DFT results

GGA-PBEsol predicts that Fe2Pd intermetallic [Fd-3m] (remark: without LO-TO splitting) has a highest-frequency Γ mode without LO–TO splitting of 334 cm⁻¹. PET-OMAD-S (machine-learned potential) gives the yttrium indium aluminum nitride YInAl2N4 [I-4] (remark: without LO-TO splitting) a highest-frequency Γ mode without LO–TO splitting of 672 cm⁻¹. MACE-MPA-0 (machine-learned potential) predicts that WC-type niobium nitride ([11-20]–[0001] shear strain: +3.6%) (remark: without LO-TO splitting) has a highest-frequency Γ mode without LO–TO splitting of 560 cm⁻¹. DFT-LDA predicts that the tin scandium sulfide Sn2Sc2S5 [P-3m1] (remark: without LO-TO splitting) has a highest-frequency Γ mode without LO–TO splitting of 338 cm⁻¹. HSE06 hybrid DFT predicts that B19 MoIr [Pmma] (-1% biaxial strain in the (001) plane) (remark: without LO-TO splitting) has a highest-frequency Γ mode without LO–TO splitting of 228 cm⁻¹. r2SCAN meta-GGA predicts that the strontium magnesium antimonide Sr2MgSb2 [Cmc21] (remark: without LO-TO splitting) has a highest-frequency Γ mode without LO–TO splitting of 253 cm⁻¹. HSE06 hybrid DFT gives calcium disulfide [Cmcm] (remark: without LO-TO splitting) a highest-frequency Γ mode without LO–TO splitting of 495 cm⁻¹. r2SCAN meta-GGA gives In3AlAs3Sb [R3m] (remark: without LO-TO splitting) a highest-frequency Γ mode without LO–TO splitting of 321 cm⁻¹. GGA-PBEsol predicts that the cadmium manganese selenide Cd3MnSe4 [R3m] (remark: not the ground state; without LO-TO splitting) has a highest-frequency Γ mode without LO–TO splitting of 226 cm⁻¹. r2SCAN+D3(BJ)-ATM gives InAl3PAs3 [Pmm2] (-3% uniaxial strain along [010]) (remark: without LO-TO splitting) a highest-frequency Γ mode without LO–TO splitting of 436 cm⁻¹. rev-vdW-DF2 gives Al2S2Se [Immm] (remark: without LO-TO splitting) a highest-frequency Γ mode without LO–TO splitting of 385 cm⁻¹. GGA-PBEsol predicts that V2CPb [P63/mmc] (keeping the V2CSn lattice) (remark: without LO-TO splitting) has a highest-frequency Γ mode without LO–TO splitting of 729 cm⁻¹. GGA-PBEsol predicts that the scandium gallium silicide Sc3Ga4Si2 [P-62m] (remark: without LO-TO splitting) has a highest-frequency Γ mode without LO–TO splitting of 320 cm⁻¹. r2SCAN meta-GGA predicts that Ti2Sn2Te3SSe4 [P1] ([010]–[001] shear strain: +3.6%) (remark: without LO-TO splitting) has a highest-frequency Γ mode without LO–TO splitting of 404 cm⁻¹. PET-MAD-S 1.6 (machine-learned potential) predicts that GaAlSSe2 [Cc] (-3% isotropic strain within the (001) plane) (remark: without LO-TO splitting) has a highest-frequency Γ mode without LO–TO splitting of 492 cm⁻¹. GGA-PBEsol gives Pd3Zn2Al intermetallic [Cmmm] (remark: without LO-TO splitting) a highest-frequency Γ mode without LO–TO splitting of 296 cm⁻¹. r2SCAN meta-GGA gives Ta2NbRu intermetallic [P4/mmm] (remark: without LO-TO splitting) a highest-frequency Γ mode without LO–TO splitting of 254 cm⁻¹. GGA-PBEsol predicts that NbVMo2 [Fm-3m] (remark: without LO-TO splitting) has a highest-frequency Γ mode without LO–TO splitting of 277 cm⁻¹. DFT-LDA gives LiAgGa2S4 [I-42m] (+2.4% biaxial strain in the (001) plane) (remark: without LO-TO splitting) a highest-frequency Γ mode without LO–TO splitting of 445 cm⁻¹. EAM (force field) predicts that B19 TiPt [Pmma] (+2% isotropic strain within the (001) plane) (remark: without LO-TO splitting) has a highest-frequency Γ mode without LO–TO splitting of 246 cm⁻¹. MACE-MPA-0 (machine-learned potential) predicts that the barium tantalum tin oxide Ba2TaSnO6 [P4/mmm] (+0.75% [110] uniaxial strain) (remark: without LO-TO splitting) has a highest-frequency Γ mode without LO–TO splitting of 560 cm⁻¹. r2SCAN meta-GGA predicts that Cu2Al3 intermetallic [P-3m1] (-1% [11-20] uniaxial strain) (remark: without LO-TO splitting) has a highest-frequency Γ mode without LO–TO splitting of 360 cm⁻¹. r2SCAN meta-GGA gives the calcium arsenide CaAs2 [P21/m] (remark: doubtful: differences from other cells or methods may come from unequal k-meshes, smearings or other settings; without LO-TO splitting) a highest-frequency Γ mode without LO–TO splitting of 256 cm⁻¹. SevenNet-0 (machine-learned potential) gives Mg3GeS4 [I-42m] (remark: without LO-TO splitting) a highest-frequency Γ mode without LO–TO splitting of 292 cm⁻¹. In the lab, SO2 (Aea2) shows a highest zone-centre phonon of 1322 cm⁻¹ (infrared absorption). CHGNet 0.3.0+D3(BJ) (machine-learned potential) predicts that sulfur dioxide [P42/mbc] (remark: without LO-TO splitting) has a highest-frequency Γ mode without LO–TO splitting of 1102 cm⁻¹. GGA-PBEsol gives TiPdCuIn intermetallic [F-43m] (remark: without LO-TO splitting) a highest-frequency Γ mode without LO–TO splitting of 203 cm⁻¹. HSE06 hybrid DFT predicts that Ba4MgAl intermetallic [P4/mmm] (remark: without LO-TO splitting) has a highest-frequency Γ mode without LO–TO splitting of 162 cm⁻¹. PET-OMat-S (machine-learned potential) predicts that SrCaIr2Fe2Si4 [C222] (remark: without LO-TO splitting) has a highest-frequency Γ mode without LO–TO splitting of 432 cm⁻¹. PET-OMAD-S (machine-learned potential) gives MgNbPd6 intermetallic [P4/mmm] (remark: without LO-TO splitting) a highest-frequency Γ mode without LO–TO splitting of 256 cm⁻¹. r2SCAN meta-GGA predicts that the zirconium nickel copper silicide ZrNiCuSi2 [I-4m2] (-2.4% [100] uniaxial strain) (remark: without LO-TO splitting) has a highest-frequency Γ mode without LO–TO splitting of 510 cm⁻¹. r2SCAN meta-GGA predicts that Al2PAs [P3m1] (remark: without LO-TO splitting) has a highest-frequency Γ mode without LO–TO splitting of 418 cm⁻¹. r2SCAN meta-GGA gives MgBe2SeS2 [Cc] (-2.4% uniaxial strain along [001]) (remark: without LO-TO splitting) a highest-frequency Γ mode without LO–TO splitting of 558 cm⁻¹.